Computed values

Calculations on B11 ZrAg with PBEsol (remark: without LO-TO splitting) yield a highest Γ-point phonon frequency of 213 cm^-1.
With PBE, we obtain for wurtzite ZnSe [P63mc] (+2% biaxial strain in the (0001) plane) (remark: without LO-TO splitting) a highest Γ-point phonon frequency of 202 cm^-1. Experiment gives unstrained ZnSe (zinc blende, F-43m) a highest zone-centre phonon of 205 cm⁻¹ (powder, 300 K, Raman scattering).
Calculations on O8 Si2 Sn1 Ti1 [P3] with rigid-ion Morse (force field) (remark: without LO-TO splitting) yield a highest Γ-point phonon frequency of 1056 cm^-1.
With PBEsol, we obtain for Cl1 Cu3 S3 Te1 [R3m] (+3% biaxial strain in the (0001) plane, other dimensions held) (remark: without LO-TO splitting) a highest Γ-point phonon frequency of 325 cm^-1. Measurements on unstrained Cl1 Cu3 S3 Te1 (R3m) find a highest zone-centre phonon of 359 cm⁻¹ (powder, Raman).